{"compound": "Heusler SnMnNi₂", "method": "r2SCAN meta-GGA", "theoretical density [g/cm^3]": 8.86, "ΔE vs. competing phases [meV/atom]": 11, "cohesive energy [eV/atom]": 4.19, "electronic DOS g(E_F) [per eV per atom]": 0.50}
{"compound": "PbBaTe₂", "space_group": "I4₁/amd, tetragonal", "system": "(0 0 1) slab", "method": "r²SCAN+rVV10", "γ_surf [J m-2]": 0.34}
{"compound": "Sn₅Ir₅Os₃Ta₈Li₃Ge₃", "space_group": "Pmm2, orthorhombic", "system": "(1 0 2) slab", "method": "r2SCAN meta-GGA", "remark": "perhaps lowered by a distortion", "γ_surf [J m-2]": 2.25}
{"compound": "defect chalcopyrite Al₂CdSe₄", "space_group": "I-4, tetragonal", "measured": "bulk modulus = 52.1 GPa (tetragonal, chalcopyrite type, 80 K, Birch-Murnaghan fit)", "method": "the RPA on the bulk modulus (on r²SCAN's orbitals)", "B_RPA [GPa]": 40}
{"compound": "HfAsS", "space_group": "P4/nmm, tetragonal", "method": "r2SCAN meta-GGA", "volume [Å3/atom]": 18.0}
{"compound": "Co₂Zr₁₆As₁₇", "space_group": "P-3m1, trigonal", "method": "r²SCAN, for its lowest face", "surface energy [J m-2]": 0.30, "work function [eV]": 5.80}
{"compound": "K2Nb3O6", "space_group": "P63/mcm", "method": "r2SCAN meta-GGA", "volume [Å3/atom]": 13.7}
{"compound": "RuGe", "space_group": "Pm-3m, cubic", "system": "(2 1 0) slab", "method": "r2SCAN meta-GGA", "γ_surf [J m-2]": 1.52}
{"compound": "Li2SrBr4", "space_group": "Imma", "system": "(001) surface", "method": "r2SCAN meta-GGA", "γ_surf [J m-2]": 0.19}
{"compound": "Sn₅InPt₃", "space_group": "Imm2, orthorhombic", "system": "(0 3 1) slab", "method": "r2SCAN meta-GGA", "γ_surf [J m-2]": 0.62}
{"compound": "Mo2N", "space_group": "P63/mmc", "system": "(20-23) surface", "method": "r2SCAN meta-GGA", "γ_surf [J m-2]": 3.01}
{"compound": "WNb₂O₈", "space_group": "P2₁/m, monoclinic", "method": "r²SCAN+rVV10", "total magnetic moment per atom [μB per atom]": 0.00}
{"compound": "SrNd2Co2ThO8", "space_group": "P4/mmm", "system": "(001) surface", "method": "r2SCAN meta-GGA", "γ_surf [J m-2]": 1.15}
{"compound": "Ni₄Ta₃Si₂", "space_group": "Cmcm, orthorhombic", "method": "r2SCAN meta-GGA", "largest atom-resolved magnetic moment [Bohr magnetons]": 0.51, "magnetization [T]": 0.28, "modulus of the electron spin polarization P(E_F) [%]": 20, "energetic preference for ferromagnetism over the lowest-lying alternative ordering [meV per magnetic atom]": 14}
{"compound": "rock-salt BeO", "measured": "BeO (wurtzite, P63mc): band gap = 10.6 eV", "method": "G0W0 with the Bethe-Salpeter equation (from r²SCAN)", "remark": "estimated for the indirect exciton, with the direct one at 11.36 eV", "theoretical optical gap E_opt from G_0W_0 plus the Bethe-Salpeter equation [eV]": 11.08}
{"compound": "B₃ON₂F", "space_group": "Cc, monoclinic", "method": "HSE06 hybrid DFT", "theoretical direct gap E_g^dir [eV]": 6.16}
{"compound": "Ti₃ZrC₂", "space_group": "P-3m1, trigonal", "method": "r2SCAN meta-GGA", "remark": "the magnetic order is undecided", "largest atom-resolved magnetic moment [Bohr magnetons]": 0.05, "magnetization [T]": 0.06, "modulus of the electron spin polarization P(E_F) [%]": 8}
{"compound": "NaSiO(OH)3", "space_group": "P63", "method": "r²SCAN+rVV10", "shear modulus G [GPa]": 24, "Young's modulus of elasticity [GPa]": 62}
{"compound": "OsHf₁₆Zn₁₅O₄₈", "space_group": "R3, rhombohedral", "method": "HSE06 hybrid DFT", "theoretical band gap with SOC [eV]": 2.70, "theoretical density [g/cm^3]": 8.58, "ΔE vs. competing phases [meV/atom]": 96}
{"compound": "CaHf2SnS6", "space_group": "C2/m", "method": "r²SCAN+rVV10", "bulk modulus B_0 [GPa]": 45}
{"compound": "Al₂BeThYSi₃", "space_group": "P6₃mc, hexagonal", "method": "r2SCAN meta-GGA", "theoretical E_gap [eV]": 0.00}
{"compound": "In₃₁TiP₃₂", "space_group": "P-43m, cubic", "system": "(1 0 0) slab", "method": "r²SCAN+rVV10", "remark": "may be polar", "γ_surf [J m-2]": 1.29}
{"compound": "trirutile VTa₂O₆", "method": "PBE0", "enthalpy of formation [eV/atom]": -2.93}
{"compound": "Zn₂Pd₃Mn", "space_group": "P2/m, monoclinic", "method": "r2SCAN meta-GGA", "enthalpy of formation [eV/atom]": -0.56}